Crystal; Symmetry; Case; Theory; Result; lab value
Co2C; Pnnm; +2.4% uniaxial strain parallel to [100]; r2SCAN; "unit-cell parameter a 4.423 Å; b-axis lattice constant 4.277 Å; length of lattice vector c 2.835 Å; theoretical density 8.041 g/cm³; mean NN distance 1.881 Å; minimum first-shell distance around C 1.881 Å"; "Co2C (Pnnm): a = 4.371, b = 4.447, c = 2.897 Å (diffraction, on the paper's own axes); unstrained Co2C (Pnnm): density = 7.651 g/cm³ (X-ray)"
Ba2GeSe4; Ama2; biaxially strained by -1.6% in the (001) plane; r2SCAN; "unit-cell parameter a 10.55 Å; b-axis lattice constant 10.89 Å; length of lattice vector c 7.865 Å; theoretical density 4.877 g/cm³; mean NN distance 2.591 Å; minimum first-shell distance around Ba 3.141 Å"; -
WC-type ZrTe; -; +0.75% uniaxial strain parallel to [11-20]; r2SCAN; "unit-cell parameter a 3.807 Å; length of lattice vector c 3.859 Å; theoretical density 7.464 g/cm³; mean NN distance 2.926 Å; minimum first-shell distance around Zr 2.926 Å; longest center-to-vertex distance in the Zr coordination polyhedron 2.930 Å"; unstrained ZrTe (P-6m2): a = 3.764, c = 3.86 Å (295 K, powder X-ray diffraction)
Bi2Mg2Ca; P-3m1; biaxially strained by +1.5% in the (0001) plane; r2SCAN; "unit-cell parameter a 4.819 Å; length of lattice vector c 7.637 Å; theoretical density 5.479 g/cm³; mean NN distance 3.026 Å; minimum first-shell distance around Bi 2.948 Å; longest center-to-vertex distance in the Bi coordination polyhedron 3.341 Å"; "unstrained Bi2Mg2Ca (Al2CaSi2 type, P-3m1): density = 5.8 g/cm³ (direct density measurement); unstrained Bi2Mg2Ca (trigonal CaAl2Si2-type, P-3m1): a = 4.724 Å (300 K, powder XRD)"
In4SSe3Te2; R3m; -; r2SCAN+D3(BJ); "unit-cell parameter a 4.014 Å; length of lattice vector c 57.45 Å; theoretical density 6.113 g/cm³; mean NN distance 2.749 Å"; -
PbLaO; P4/nmm; -; r2SCAN; "unit-cell parameter a 4.158 Å; length of lattice vector c 8.422 Å; theoretical density 8.259 g/cm³; mean NN distance 2.668 Å; mean bond length at the Pb site for 4-fold coordination 3.228 Å"; -
AlGa3SeTe5; Cm; -; r2SCAN; "unit-cell parameter a 13.82 Å; b-axis lattice constant 4.169 Å; length of lattice vector c 12.13 Å; theoretical density 5.037 g/cm³; mean NN distance 2.536 Å; β (conventional cell) 116.0 degrees"; -
CoFeMn2Ba2P4; C222; P = 3 GPa; r2SCAN; "unit-cell parameter a 5.359 Å; b-axis lattice constant 12.14 Å; length of lattice vector c 5.360 Å; theoretical density 5.933 g/cm³; mean NN distance 2.407 Å; minimum first-shell distance around Co 2.197 Å"; -